Relaxed structures from a DFT study of Pd on Al's site in Y3Al5O12 (Ia-3d)

They can include metastable forms and reference structures, such as a clean host or a free molecule. Learned potentials proposed many of the starting structures, and made any amorphous part.

A periodic cell (Al19O48PdY12, charge -3), relaxed in HSE06 with forces of up to 0.13 eV/Å left:
80
Lattice="6.0052 6.0052 -6.0052 6.0052 6.0052 6.0052 6.0052 -6.0052 -6.0052" pbc="T T T"
O 11.604 0.788 -9.953
Al 10.493 0.004 -8.917
O 13.243 2.415 -8.65
O 9.31 1.188 -8.34
Al 12.013 2.989 -7.546
O 8.433 3.375 -7.217
O 7.775 -0.423 -6.607
O 7.191 -3.597 -6.378
O 11.408 1.771 -6.423
O 12.6 4.193 -6.383
Al 8.997 -1.547 -6.007
Y 8.982 1.477 -6.008
Al 9.052 4.507 -6.008
Y 15.069 4.482 -5.989
Al 12.026 5.983 -6.013
O 6.657 1.74 -5.636
O 10.214 -0.367 -5.439
O 13.768 6.355 -5.337
O 8.037 5.648 -5.228
O 14.407 2.62 -4.775
O 9.619 3.318 -4.837
O 8.565 -2.582 -4.689
Y 5.993 -3.08 -4.561
Al 5.965 2.924 -4.505
Y 11.996 2.984 -4.529
O 12.369 0.652 -4.251
O 6.365 -0.605 -4.215
O 11.589 5.401 -4.234
O 8.643 1.194 -3.617
O 15.388 4.789 -3.554
O 9.394 7.232 -3.552
O 7.192 3.554 -3.395
O 13.225 8.379 -3.352
O 4.797 2.331 -3.318
Y 7.469 6.018 -3.101
Y 10.534 -0.05 -2.987
Y 4.508 -0.014 -2.993
Al 7.528 -0.031 -3.007
Al 2.986 2.983 -2.978
Al 8.989 3.005 -3.032
Al 10.479 5.983 -2.991
Y 13.488 5.988 -3.013
Al 9.015 9.004 -2.977
Al 14.997 9.001 -3.002
O 4.781 -2.414 -2.654
O 10.764 2.527 -2.719
O 13.194 3.654 -2.721
O 8.618 -1.259 -2.413
O 2.631 1.184 -2.44
O 9.325 4.79 -2.408
O 6.414 0.586 -1.783
O 5.651 5.328 -1.757
O 11.636 6.57 -1.794
Y 6.003 3.016 -1.494
Al 12 3.044 -1.521
Y 11.996 9.061 -1.461
O 8.351 2.673 -1.213
O 3.66 3.365 -1.221
O 9.565 8.613 -1.22
O 9.873 0.307 -0.854
O 4.268 -0.387 -0.67
O 7.792 6.361 -0.577
Pd 11.818 0.896 -0.485
O 11.305 4.253 -0.385
Al 8.936 1.502 -0.023
Y 9.016 4.507 -0.011
Al 6.002 5.997 -0.006
Al 12.001 5.984 -0.004
Al 8.996 7.508 0.009
Y 3.07 1.484 0.096
O 5.443 1.784 0.373
O 6.599 4.214 0.411
O 11.211 9.984 0.386
O 10.226 6.401 0.606
O 9.519 2.618 1.215
Al 6.011 2.995 1.539
O 8.687 4.799 2.345
O 4.788 3.551 2.659
Al 7.505 5.985 2.943
O 6.401 5.126 3.938

A periodic cell (Al19O48PdY12, charge +3), relaxed in HSE06 with forces of up to 0.28 eV/Å left:
80
Lattice="6.0052 6.0052 -6.0052 6.0052 6.0052 6.0052 6.0052 -6.0052 -6.0052" pbc="T T T"
O 11.628 0.633 -10.206
Al 10.469 -0.016 -8.987
O 13.22 2.391 -8.637
O 9.361 1.222 -8.405
Al 12 3.002 -7.506
O 8.378 3.384 -7.23
O 7.788 -0.359 -6.62
O 6.633 -4.172 -6.363
O 11.397 1.79 -6.369
O 12.613 4.215 -6.378
Al 8.995 -1.493 -6.018
Al 12.011 0.007 -6.012
Y 9 1.499 -6.024
Al 9.036 4.489 -6.027
Y 14.945 4.481 -6.021
O 6.612 1.789 -5.645
O 10.22 -0.365 -5.405
O 7.825 5.648 -5.374
O 13.796 6.374 -5.414
O 8.402 -2.633 -4.798
O 14.397 2.633 -4.799
O 9.614 3.368 -4.802
Y 6.021 -2.925 -4.491
Al 6.022 2.98 -4.49
Y 12.001 3.016 -4.51
O 6.369 -0.604 -4.225
O 12.377 0.606 -4.221
O 11.647 5.398 -4.225
O 8.629 1.215 -3.622
O 15.37 4.787 -3.626
O 9.378 7.223 -3.615
O 4.794 2.395 -3.379
O 7.221 3.638 -3.385
O 13.217 8.403 -3.39
Y 10.48 0.002 -3.063
Al 9.007 -3.001 -3.008
Y 4.504 0.01 -3.006
Al 7.494 0.002 -3.005
Al 9.003 3.012 -3.016
Y 7.536 6.018 -2.955
Al 10.52 6.008 -3.018
Y 13.505 6.002 -3.016
O 4.791 -2.389 -2.635
O 10.787 2.38 -2.639
O 13.221 3.613 -2.634
O 8.638 -1.21 -2.409
O 2.64 1.223 -2.388
O 9.381 4.804 -2.397
O 6.37 0.612 -1.792
O 5.63 5.413 -1.801
O 11.643 6.62 -1.798
Y 6.013 3.006 -1.51
Al 11.986 3.029 -1.525
Y 11.987 8.938 -1.529
O 8.403 2.647 -1.226
O 3.612 3.385 -1.225
O 9.615 8.646 -1.222
O 4.214 -0.357 -0.608
O 10.187 0.36 -0.644
O 7.793 6.383 -0.622
O 11.4 4.222 -0.373
Al 6.002 0.005 -0.003
Y 3.06 1.528 -0.005
Al 8.975 1.523 0.002
Y 9.008 4.514 -0.001
Al 12.004 6.009 -0.009
Al 9.016 7.509 -0.002
O 6.611 4.229 0.342
O 5.396 1.802 0.353
O 11.374 10.183 0.35
O 10.218 6.369 0.6
O 9.624 2.631 1.211
Al 6.011 3.016 1.476
O 8.643 4.795 2.382
O 4.793 3.622 2.612
Al 9.006 3.01 2.998
Al 7.538 6.035 2.964
Al 9.008 9.007 2.99
O 6.381 5.376 4.181
Pd 6.008 6.007 5.993

A periodic cell (Al19O48PdY12, charge +3, net moment 2 μB), relaxed in HSE06:
80
Lattice="6.0052 6.0052 -6.0052 6.0052 6.0052 6.0052 6.0052 -6.0052 -6.0052" pbc="T T T"
O 11.482 0.739 -10.245
Al 10.44 -0.005 -8.947
Al 9.013 3.016 -8.93
O 13.227 2.376 -8.649
O 9.339 1.222 -8.336
Al 12.009 2.993 -7.518
O 8.378 3.39 -7.205
O 7.726 -0.563 -6.74
O 6.624 -4.148 -6.351
O 11.399 1.802 -6.362
O 12.609 4.208 -6.387
Al 9.053 -1.552 -6.033
Al 12.002 0.013 -6.025
Y 9.007 1.538 -5.982
Al 9.016 4.51 -6.013
Y 14.946 4.475 -6.037
O 6.644 1.748 -5.674
O 10.173 -0.343 -5.448
O 13.789 6.36 -5.434
O 7.813 5.672 -5.345
O 8.428 -2.638 -4.803
O 14.355 2.662 -4.755
O 9.614 3.372 -4.809
Y 6.116 -2.864 -4.473
Al 6.054 2.961 -4.509
Y 11.987 3.001 -4.539
O 6.392 -0.571 -4.253
O 12.366 0.584 -4.232
O 11.645 5.373 -4.231
O 8.661 1.226 -3.6
O 15.355 4.806 -3.614
O 9.387 7.221 -3.617
O 4.814 2.393 -3.401
O 7.238 3.608 -3.379
O 13.248 8.424 -3.405
Y 10.494 -0.034 -3.074
Y 13.493 6.091 -3.111
Y 4.513 0.016 -3.008
Al 7.513 0.015 -3.009
Al 3.072 3.01 -3.006
Al 9.019 3.019 -3.01
Y 7.544 6.021 -2.96
Al 10.514 6.001 -3.023
Al 9.023 8.999 -2.999
O 4.802 -2.394 -2.653
O 10.828 2.426 -2.658
O 8.629 -1.221 -2.42
O 2.63 1.229 -2.419
O 13.261 3.732 -2.449
O 9.365 4.811 -2.398
O 6.372 0.612 -1.805
O 5.655 5.436 -1.833
O 11.649 6.614 -1.812
Y 6.024 2.987 -1.517
Al 11.928 3.05 -1.462
Y 11.992 8.959 -1.535
O 8.432 2.669 -1.183
O 3.678 3.346 -1.231
O 9.602 8.642 -1.2
O 10.176 0.34 -0.703
O 4.204 -0.362 -0.616
O 7.793 6.384 -0.606
O 11.309 4.231 -0.326
Al 5.992 -0.011 -0.027
Pd 11.987 0.019 -0.011
Y 3.075 1.512 0.007
Al 8.972 1.467 -0.049
Y 8.966 4.559 -0.009
Al 11.92 6.016 -0.021
Al 8.982 7.533 0.024
O 6.59 4.231 0.332
O 11.384 10.173 0.35
O 5.414 1.782 0.363
O 10.193 6.401 0.614
O 9.695 2.461 1.264
Al 6.008 3.018 1.476
O 8.66 4.763 2.362
O 4.803 3.615 2.626
Al 7.534 6.016 2.955
O 6.39 5.374 4.184

A periodic cell (Al19O48PdY12, charge +3), relaxed in DD-RSH-CAM:
80
Lattice="6.0052 6.0052 -6.0052 6.0052 6.0052 6.0052 6.0052 -6.0052 -6.0052" pbc="T T T"
O 11.639 0.618 -10.191
Al 10.48 -0.014 -8.99
O 13.219 2.409 -8.649
O 9.363 1.222 -8.42
Al 12 3.005 -7.524
O 8.398 3.375 -7.226
O 7.793 -0.36 -6.602
O 6.616 -4.174 -6.361
O 11.404 1.791 -6.387
O 12.601 4.21 -6.388
Al 8.999 -1.499 -6.016
Y 8.994 1.508 -6.02
Al 9.031 4.493 -6.03
Y 14.96 4.487 -6.024
O 6.602 1.79 -5.641
O 10.214 -0.36 -5.42
O 7.832 5.652 -5.39
O 13.789 6.369 -5.431
O 8.421 -2.638 -4.8
O 14.408 2.642 -4.805
O 9.603 3.368 -4.806
Y 6.016 -2.944 -4.491
Al 6.021 2.985 -4.488
Y 12.004 3.011 -4.515
O 6.371 -0.589 -4.223
O 12.363 0.6 -4.225
O 11.651 5.409 -4.221
O 8.639 1.219 -3.607
O 15.363 4.796 -3.603
O 9.378 7.218 -3.598
O 4.799 2.411 -3.371
O 7.218 3.616 -3.373
O 13.214 8.414 -3.388
Al 3.003 -2.987 -3.002
Y 4.503 0.01 -3.004
Al 7.506 -0.001 -3.01
Y 10.492 0.005 -3.049
Al 8.998 3.018 -3.023
Y 7.521 6.024 -2.961
Al 10.521 6.008 -3.012
Y 13.506 6.005 -3.02
Al 9.003 9.004 -3.003
O 4.792 -2.398 -2.649
O 10.794 2.404 -2.642
O 13.214 3.597 -2.631
O 8.647 -1.21 -2.428
O 2.639 1.219 -2.41
O 9.381 4.805 -2.41
O 6.378 0.592 -1.796
O 5.629 5.425 -1.79
O 11.654 6.606 -1.799
Y 6.007 3.01 -1.514
Al 11.987 3.025 -1.511
Y 11.987 8.953 -1.517
O 8.423 2.643 -1.224
O 3.593 3.381 -1.226
O 9.606 8.647 -1.221
O 4.217 -0.358 -0.597
O 10.182 0.357 -0.625
O 7.801 6.379 -0.608
O 11.416 4.223 -0.369
Al 5.995 0.006 -0.001
Y 3.054 1.518 -0.006
Al 8.979 1.515 0.005
Y 9.007 4.51 0
Al 6.014 6.008 0.001
Al 12 6.009 -0.009
Al 9.012 7.514 -0.004
O 5.408 1.8 0.346
O 6.601 4.225 0.348
O 11.39 10.181 0.354
O 10.215 6.373 0.587
O 9.59 2.639 1.208
Al 6.011 3.008 1.472
O 8.637 4.805 2.398
O 4.795 3.599 2.608
Al 7.518 6.036 2.968
Al 9.013 9.004 2.98
O 6.362 5.393 4.174
Pd 6.005 6.006 6

A periodic cell (Al19O48PdY12, charge +3, net moment 2 μB), relaxed in DD-RSH-CAM:
80
Lattice="6.0052 6.0052 -6.0052 6.0052 6.0052 6.0052 6.0052 -6.0052 -6.0052" pbc="T T T"
O 11.657 0.611 -10.2
Al 10.491 0 -8.988
Al 14.911 2.978 -8.982
O 13.186 2.434 -8.671
O 9.387 1.234 -8.39
Al 12.021 3.12 -7.592
O 8.383 3.357 -7.199
O 7.787 -0.38 -6.587
O 11.377 1.749 -6.548
O 6.631 -4.176 -6.364
O 12.581 4.17 -6.347
Al 9.033 -1.493 -6.024
Y 8.897 1.491 -5.961
Al 9.045 4.48 -6.019
Y 14.983 4.504 -6.009
O 6.593 1.795 -5.63
O 10.231 -0.341 -5.414
O 7.835 5.639 -5.397
O 13.79 6.368 -5.423
O 8.512 -2.624 -4.774
O 14.425 2.654 -4.809
O 9.65 3.338 -4.814
Y 5.959 -2.963 -4.517
Al 6.013 2.997 -4.478
Y 12.05 3.088 -4.426
O 12.349 0.639 -4.264
O 6.363 -0.612 -4.222
O 11.659 5.421 -4.201
O 8.604 1.232 -3.602
O 15.38 4.804 -3.597
O 9.369 7.231 -3.57
O 4.801 2.409 -3.37
O 7.218 3.624 -3.378
O 13.175 8.429 -3.335
Al 2.994 -2.976 -2.992
Y 4.486 0.024 -3.023
Al 7.493 -0.011 -3.012
Y 10.465 0.118 -3.031
Al 3.019 3.006 -3.006
Al 9.001 3.027 -3.004
Y 7.528 6.002 -2.962
Al 10.513 6.018 -2.997
Y 13.52 6.001 -2.987
O 4.77 -2.365 -2.66
O 10.803 2.409 -2.633
O 13.213 3.615 -2.634
O 8.655 -1.208 -2.421
O 2.615 1.223 -2.421
O 9.383 4.798 -2.42
O 6.361 0.562 -1.799
O 5.64 5.467 -1.773
O 11.653 6.608 -1.782
Y 6.021 2.965 -1.537
Al 11.999 3.027 -1.506
Y 12.034 8.911 -1.44
O 8.414 2.64 -1.221
O 3.609 3.368 -1.22
O 9.619 8.66 -1.247
O 4.218 -0.368 -0.588
O 10.185 0.377 -0.622
O 7.79 6.38 -0.588
O 11.404 4.207 -0.366
Al 5.995 -0.001 -0.007
Y 3.059 1.512 0.001
Al 8.973 1.523 0.01
Y 9.029 4.512 -0.019
Al 6.041 5.902 0.019
Al 11.994 5.978 0.003
Al 9.016 7.514 -0.01
O 5.423 1.776 0.335
O 6.629 4.185 0.333
O 11.389 10.183 0.352
O 10.222 6.377 0.579
O 9.578 2.64 1.221
Al 6.113 2.937 1.411
O 4.753 3.636 2.444
O 8.619 4.801 2.397
Al 7.502 6.033 2.949
O 6.319 5.369 4.129
Pd 6.009 6.001 5.99

A periodic cell (Al19O48PdY12, charge +2, net moment 1 μB), relaxed in DD-RSH-CAM:
80
Lattice="6.0052 6.0052 -6.0052 6.0052 6.0052 6.0052 6.0052 -6.0052 -6.0052" pbc="T T T"
O 11.464 0.635 -10.243
Al 9.022 2.999 -8.994
Al 10.399 -0.066 -8.869
O 13.213 2.366 -8.667
O 9.349 1.208 -8.376
Al 12.012 2.977 -7.511
O 8.41 3.379 -7.217
O 7.792 -0.36 -6.596
O 11.432 1.777 -6.367
O 12.601 4.2 -6.382
O 6.595 -4.166 -6.345
Al 9.006 -1.49 -6.015
Y 8.989 1.51 -5.996
Al 9.021 4.496 -6.011
Y 14.93 4.464 -6.04
Al 12.007 6 -6.009
O 6.594 1.799 -5.644
O 10.223 -0.356 -5.437
O 7.804 5.667 -5.368
O 13.802 6.358 -5.43
O 8.427 -2.624 -4.795
O 14.418 2.627 -4.799
O 9.595 3.373 -4.793
Y 6.088 -2.818 -4.487
Al 6.026 2.987 -4.487
Y 12.005 2.999 -4.51
O 6.376 -0.571 -4.214
O 12.38 0.571 -4.21
O 11.654 5.409 -4.221
O 8.643 1.207 -3.594
O 15.35 4.783 -3.587
O 9.392 7.214 -3.6
O 4.802 2.418 -3.365
O 7.228 3.612 -3.365
O 13.236 8.422 -3.386
Y 10.485 -0.023 -3.082
Y 4.51 0.019 -2.991
Al 7.505 0.011 -2.99
Al 9.018 2.996 -3.004
Al 15.004 2.996 -3.003
Al 10.532 6.007 -3.016
Y 13.489 6.001 -3.02
Al 9.021 9.003 -3.004
Y 7.612 5.998 -2.888
O 4.814 -2.405 -2.644
O 10.794 2.402 -2.644
O 13.211 3.588 -2.642
O 8.626 -1.224 -2.423
O 2.645 1.212 -2.401
O 9.395 4.807 -2.398
O 6.367 0.597 -1.788
O 5.678 5.438 -1.843
O 11.655 6.613 -1.805
Y 6.026 2.983 -1.501
Al 11.983 3.031 -1.524
Y 12.003 8.941 -1.53
O 8.428 2.649 -1.198
O 3.606 3.383 -1.214
O 9.594 8.628 -1.219
O 10.172 0.333 -0.666
O 4.205 -0.357 -0.579
O 7.82 6.351 -0.591
O 11.423 4.236 -0.374
Pd 11.991 0.002 -0.034
Y 3.07 1.53 0.01
Al 8.986 1.5 -0.001
Y 9.027 4.499 0.027
Al 6.019 6.01 0.011
Al 12.012 6.027 -0.013
Al 9.024 7.498 0.008
O 6.595 4.219 0.343
O 11.392 10.187 0.343
O 5.416 1.795 0.364
O 10.229 6.366 0.596
O 9.679 2.558 1.225
Al 6.015 3.014 1.489
O 8.659 4.784 2.397
O 4.806 3.602 2.634
Al 7.544 6.021 2.97
O 6.38 5.405 4.195

A periodic cell (Al19O48PdY12, charge +1), relaxed in DD-RSH-CAM:
80
Lattice="6.0052 6.0052 -6.0052 6.0052 6.0052 6.0052 6.0052 -6.0052 -6.0052" pbc="T T T"
O 11.656 0.615 -10.182
Al 10.494 -0.017 -8.984
O 13.223 2.412 -8.642
O 9.37 1.207 -8.419
Al 12.009 2.997 -7.505
O 8.411 3.368 -7.22
O 7.797 -0.361 -6.598
O 6.621 -4.175 -6.362
O 11.421 1.79 -6.369
O 12.602 4.208 -6.369
Al 9.004 -1.498 -6.01
Al 6.007 0 -6.007
Y 9.005 1.5 -6.014
Al 9.034 4.487 -6.024
Y 14.954 4.483 -6.023
O 6.593 1.789 -5.644
O 10.215 -0.362 -5.416
O 7.836 5.65 -5.392
O 13.8 6.368 -5.42
O 8.419 -2.634 -4.796
O 14.421 2.634 -4.798
O 9.601 3.364 -4.8
Y 6.022 -2.943 -4.484
Al 6.024 2.978 -4.489
Y 12.005 2.999 -4.506
O 6.369 -0.59 -4.21
O 12.373 0.587 -4.218
O 11.65 5.415 -4.217
O 8.641 1.209 -3.599
O 15.379 4.792 -3.602
O 9.377 7.216 -3.595
O 4.8 2.412 -3.365
O 7.22 3.601 -3.369
O 13.22 8.414 -3.373
Y 10.489 -0.015 -3.064
Al 3.004 -3.002 -3.004
Y 4.506 0.008 -3
Al 7.505 0.003 -2.999
Al 3.004 3.003 -3.004
Al 9.009 3.003 -3.004
Al 10.514 6.003 -3.01
Y 13.512 5.998 -3.008
Y 7.529 6.021 -2.944
O 4.798 -2.409 -2.636
O 10.799 2.405 -2.64
O 13.218 3.594 -2.644
O 8.641 -1.21 -2.414
O 2.639 1.213 -2.407
O 9.378 4.797 -2.41
O 6.368 0.591 -1.792
O 5.644 5.419 -1.791
O 11.649 6.596 -1.798
Y 6.014 3.007 -1.502
Al 11.995 3.028 -1.52
Y 11.996 8.948 -1.523
O 8.418 2.642 -1.208
O 3.598 3.372 -1.21
O 9.599 8.64 -1.212
O 4.218 -0.362 -0.588
O 10.182 0.356 -0.616
O 7.804 6.367 -0.592
O 11.425 4.216 -0.364
Pd 0.001 0.001 -0.003
Al 6.007 0 -0.002
Y 3.064 1.523 0.014
Al 8.984 1.519 0.015
Y 9.013 4.506 0.005
Al 6.007 6.006 -0.002
Al 9.015 7.503 0.001
O 5.416 1.797 0.36
O 6.597 4.215 0.36
O 11.397 10.181 0.354
O 10.222 6.366 0.589
O 9.607 2.638 1.211
Al 6.01 3.008 1.496
O 8.648 4.799 2.41
O 4.796 3.593 2.633
Al 3.004 3.003 3.001
Al 7.524 6.022 2.975
O 6.362 5.39 4.173

A periodic cell (Al19O48PdY12, net moment 1 μB), relaxed in DD-RSH-CAM with forces of up to 0.22 eV/Å left:
80
Lattice="6.0052 6.0052 -6.0052 6.0052 6.0052 6.0052 6.0052 -6.0052 -6.0052" pbc="T T T"
O 11.647 0.744 -9.991
Al 9.013 2.993 -9.009
Al 10.493 0.006 -8.924
O 13.253 2.443 -8.618
O 9.332 1.203 -8.371
Al 12.016 2.998 -7.506
O 8.426 3.37 -7.217
O 7.796 -0.383 -6.591
O 6.66 -4.146 -6.374
O 11.421 1.779 -6.391
O 12.603 4.203 -6.362
Al 9.004 -1.516 -6.004
Al 6.01 -0.009 -6.007
Y 8.997 1.496 -6.007
Al 9.046 4.482 -6.013
Y 14.992 4.487 -6.022
Pd 6.009 5.996 -6.005
Al 12.016 5.996 -6.007
O 6.609 1.778 -5.649
O 10.212 -0.373 -5.414
O 7.878 5.631 -5.352
O 13.801 6.357 -5.41
O 8.419 -2.649 -4.795
O 14.438 2.637 -4.801
O 9.617 3.349 -4.798
Y 6.018 -2.998 -4.478
Al 6.017 2.96 -4.491
Y 12.009 2.981 -4.516
O 12.388 0.62 -4.261
O 6.376 -0.59 -4.21
O 11.644 5.411 -4.219
O 8.648 1.206 -3.596
O 15.393 4.8 -3.574
O 9.368 7.2 -3.587
O 4.802 2.39 -3.353
O 7.215 3.584 -3.368
O 13.225 8.407 -3.373
Y 10.52 -0.038 -3.055
Y 4.522 -0.005 -3.001
Al 7.517 -0.005 -3.001
Al 3.007 2.993 -3.005
Al 9.012 2.993 -3.004
Y 7.501 6.028 -2.956
Al 10.509 5.991 -3.007
Y 13.511 5.991 -3.008
Al 9.012 8.999 -3.004
O 13.222 3.596 -2.658
O 4.799 -2.419 -2.633
O 10.81 2.405 -2.642
O 8.658 -1.213 -2.421
O 2.633 1.185 -2.436
O 9.376 4.782 -2.412
O 6.383 0.577 -1.788
O 11.652 6.576 -1.801
O 5.636 5.365 -1.749
Y 6.014 3.003 -1.497
Al 12.009 3.026 -1.519
Y 12.006 8.986 -1.525
O 8.408 2.64 -1.209
O 3.587 3.349 -1.208
O 9.607 8.635 -1.214
O 10.148 0.358 -0.657
O 4.224 -0.367 -0.599
O 7.814 6.357 -0.596
O 11.417 4.208 -0.36
Y 3.033 1.502 0.013
Al 8.98 1.507 0.004
Y 9.03 4.49 0.001
Al 6.01 5.996 -0.003
Al 9.021 7.501 -0.005
O 5.423 1.785 0.355
O 6.604 4.208 0.381
O 11.364 10.133 0.366
O 10.229 6.368 0.582
O 9.599 2.618 1.209
Al 6.01 2.989 1.498
O 8.694 4.785 2.364
O 4.772 3.543 2.611
Al 7.53 5.981 2.916
O 6.375 5.243 3.983

A periodic cell (Al19O48PdY12, charge -1, net moment 2 μB), relaxed in DD-RSH-CAM with forces of up to 0.12 eV/Å left:
80
Lattice="6.0052 6.0052 -6.0052 6.0052 6.0052 6.0052 6.0052 -6.0052 -6.0052" pbc="T T T"
O 11.641 0.747 -10.009
Al 9.012 2.994 -9.01
Al 10.503 0.012 -8.931
O 13.243 2.434 -8.639
O 9.334 1.202 -8.369
Al 12.017 2.992 -7.52
O 8.451 3.377 -7.2
O 7.791 -0.405 -6.594
O 6.767 -4.013 -6.382
O 11.429 1.773 -6.401
O 12.598 4.195 -6.368
Al 9.011 -1.522 -6.005
Al 6.01 -0.009 -6.007
Y 8.992 1.481 -6.008
Al 9.091 4.484 -5.986
Y 15.016 4.496 -6.028
Pd 6.01 5.997 -6.007
Al 12.015 5.996 -6.007
O 6.642 1.748 -5.644
O 10.216 -0.371 -5.424
O 13.771 6.359 -5.375
O 8.011 5.621 -5.25
O 8.453 -2.64 -4.779
O 14.432 2.635 -4.794
O 9.653 3.313 -4.798
Y 6.031 -3.01 -4.508
Al 5.989 2.916 -4.495
Y 12.014 2.973 -4.51
O 6.37 -0.591 -4.206
O 12.378 0.623 -4.249
O 11.62 5.41 -4.225
O 8.652 1.205 -3.591
O 15.403 4.802 -3.566
O 9.385 7.225 -3.565
O 7.204 3.554 -3.389
O 13.229 8.412 -3.364
O 4.8 2.353 -3.325
Y 4.511 -0.007 -2.985
Al 7.524 -0.011 -3.003
Y 10.512 -0.03 -3.007
Al 3.007 2.994 -3.004
Al 9.013 2.993 -3.004
Y 7.515 6.016 -3.001
Al 10.502 5.998 -3.005
Y 13.51 5.995 -3.023
Al 9.013 8.999 -3.005
O 13.225 3.634 -2.683
O 4.797 -2.426 -2.645
O 10.822 2.431 -2.619
O 8.64 -1.238 -2.444
O 2.622 1.186 -2.442
O 9.373 4.782 -2.418
O 6.404 0.577 -1.784
O 5.648 5.365 -1.759
O 11.654 6.578 -1.802
Y 6.012 3.015 -1.496
Al 12.036 3.072 -1.513
Y 11.994 8.997 -1.504
O 8.373 2.673 -1.211
O 3.593 3.353 -1.215
O 9.572 8.628 -1.23
O 10.014 0.365 -0.758
O 4.254 -0.373 -0.634
O 7.809 6.359 -0.584
O 11.383 4.24 -0.364
Y 3.009 1.49 0.02
Al 8.934 1.503 -0.023
Y 9.033 4.505 -0.002
Al 6.01 5.996 -0.001
Al 9.014 7.51 -0.003
O 5.428 1.792 0.359
O 6.597 4.214 0.393
O 11.259 10 0.372
O 10.234 6.392 0.586
O 9.574 2.609 1.191
Al 6.008 2.994 1.512
O 8.691 4.785 2.36
O 4.782 3.553 2.629
Al 7.523 5.975 2.922
O 6.385 5.24 4.001

A periodic cell (Al19O48PdY12, charge -2, net moment 1 μB), relaxed in DD-RSH-CAM with forces of up to 0.13 eV/Å left:
80
Lattice="6.0052 6.0052 -6.0052 6.0052 6.0052 6.0052 6.0052 -6.0052 -6.0052" pbc="T T T"
O 11.622 0.814 -9.966
Al 10.499 0.032 -8.925
O 13.229 2.459 -8.662
O 9.318 1.212 -8.362
Al 12.008 3.006 -7.541
O 8.455 3.393 -7.203
O 7.775 -0.416 -6.608
O 6.916 -3.766 -6.404
O 11.426 1.783 -6.422
O 12.579 4.205 -6.378
Al 9.002 -1.521 -6.014
Al 12.008 0.004 -6.013
Y 8.981 1.485 -6.014
Al 9.098 4.498 -5.986
Y 15.038 4.505 -6.038
O 6.686 1.726 -5.642
O 10.207 -0.356 -5.446
O 13.756 6.371 -5.365
O 8.061 5.629 -5.216
O 8.502 -2.608 -4.752
O 14.411 2.644 -4.793
O 9.656 3.313 -4.807
Y 6.032 -3.018 -4.538
Al 5.964 2.858 -4.49
Y 12.01 2.982 -4.525
O 12.362 0.648 -4.259
O 6.367 -0.579 -4.208
O 11.596 5.429 -4.239
O 8.657 1.217 -3.59
O 15.408 4.818 -3.562
O 9.374 7.242 -3.571
O 7.184 3.542 -3.406
O 13.231 8.421 -3.371
O 4.795 2.322 -3.288
Al 9.006 -2.998 -3.011
Y 4.506 0.001 -2.979
Al 7.527 -0.003 -3.007
Y 10.518 -0.019 -2.975
Al 9.006 3.007 -3.011
Al 15.011 3.007 -3.011
Y 7.498 6.033 -3.046
Al 10.483 6.017 -3.015
Y 13.5 6.016 -3.042
O 4.78 -2.408 -2.654
O 13.216 3.695 -2.733
O 10.827 2.471 -2.614
O 2.602 1.198 -2.461
O 8.638 -1.227 -2.45
O 9.355 4.796 -2.432
O 6.413 0.584 -1.784
O 5.65 5.366 -1.764
O 11.642 6.591 -1.812
Y 6 3.032 -1.493
Al 12.047 3.157 -1.532
Y 11.982 9.03 -1.487
O 9.511 8.623 -1.268
O 8.354 2.699 -1.216
O 3.6 3.371 -1.23
O 9.95 0.385 -0.805
O 4.254 -0.359 -0.658
O 7.803 6.372 -0.577
O 11.323 4.286 -0.379
Al 6.002 0.004 -0.008
Pd 12.008 0.007 -0.006
Y 2.975 1.508 0.017
Al 8.911 1.515 -0.035
Y 9.026 4.529 -0.011
Al 12.007 6.009 -0.008
Al 9.008 7.535 -0.007
O 5.431 1.808 0.356
O 6.585 4.232 0.401
O 11.1 9.783 0.38
O 10.233 6.428 0.588
O 9.556 2.621 1.18
Al 6.002 3.008 1.519
O 8.692 4.801 2.34
O 4.783 3.557 2.642
Al 7.512 5.982 2.904
Al 9.005 3.007 2.994
O 6.39 5.203 3.947

A periodic cell (Al19O48PdY12, charge -3), relaxed in DD-RSH-CAM with forces of up to 0.14 eV/Å left:
80
Lattice="6.0052 6.0052 -6.0052 6.0052 6.0052 6.0052 6.0052 -6.0052 -6.0052" pbc="T T T"
O 11.601 0.793 -9.917
Al 10.489 0.007 -8.899
O 13.242 2.438 -8.657
O 9.3 1.185 -8.341
Al 12.014 2.988 -7.548
O 8.445 3.38 -7.213
O 7.78 -0.426 -6.593
O 7.175 -3.606 -6.374
O 11.423 1.771 -6.426
O 12.581 4.187 -6.38
Al 9.005 -1.544 -6.008
Y 8.976 1.48 -6.006
Al 9.068 4.502 -6.002
Y 15.067 4.483 -5.993
Al 12.023 5.98 -6.015
O 6.652 1.739 -5.641
O 10.212 -0.358 -5.452
O 13.759 6.352 -5.345
O 8.067 5.645 -5.223
O 14.426 2.625 -4.782
O 9.62 3.311 -4.836
O 8.59 -2.594 -4.705
Y 5.982 -3.084 -4.549
Al 5.966 2.912 -4.503
Y 11.999 2.979 -4.53
O 12.367 0.643 -4.253
O 6.365 -0.585 -4.21
O 11.588 5.413 -4.234
O 8.649 1.195 -3.602
O 15.389 4.795 -3.541
O 9.387 7.229 -3.536
O 7.19 3.542 -3.398
O 4.801 2.335 -3.314
O 13.221 8.394 -3.346
Y 7.466 6.015 -3.103
Y 10.527 -0.058 -2.986
Y 4.516 -0.014 -2.985
Al 7.529 -0.026 -3.006
Al 2.99 2.981 -2.984
Al 8.996 3.008 -3.03
Al 10.481 5.986 -2.993
Y 13.487 5.988 -3.02
Al 9.014 9.006 -2.983
Al 14.994 8.998 -3.002
O 4.778 -2.43 -2.654
O 10.776 2.551 -2.713
O 13.2 3.646 -2.723
O 2.63 1.179 -2.465
O 8.624 -1.255 -2.44
O 9.324 4.796 -2.423
O 6.417 0.574 -1.782
O 11.642 6.55 -1.798
O 5.651 5.334 -1.749
Y 6.003 3.023 -1.495
Al 12.013 3.056 -1.518
Y 12.003 9.069 -1.463
O 8.354 2.683 -1.213
O 3.642 3.36 -1.222
O 9.541 8.619 -1.221
O 9.834 0.31 -0.856
O 4.267 -0.382 -0.659
O 7.799 6.355 -0.557
Pd 11.779 0.907 -0.478
O 11.324 4.253 -0.378
Al 8.912 1.506 -0.027
Y 9.024 4.504 -0.013
Al 6.005 5.998 -0.005
Al 12.006 5.986 -0.004
Al 9 7.507 0.005
Y 3.071 1.49 0.098
O 5.455 1.788 0.37
O 6.584 4.214 0.416
O 11.204 9.957 0.387
O 10.23 6.402 0.59
O 9.501 2.614 1.212
Al 6.01 2.993 1.539
O 8.699 4.797 2.348
O 4.792 3.529 2.666
Al 7.514 5.977 2.922
O 6.405 5.131 3.909
